| formula | space group | theory | result | lab value |
|---|---|---|---|---|
| TaZnAl2 | I4/mmm | r2SCAN meta-GGA | elastic stiffness c13 67.04 GPa; elastic stiffness c33 286.8 GPa; elastic stiffness c44 106.3 GPa; Poisson's ratio (Voigt–Reuss–Hill average) 0.227; longitudinal wave velocity of the polycrystalline aggregate 5.801 km s⁻¹; polycrystalline shear wave velocity 3.450 km s⁻¹ | - |
| iodine trichloride (ICl3) | P-1 | HSE06+D3 | volume 33.5 Å3/atom | volume = 29.24 Å³/atom (123 K, diffraction) |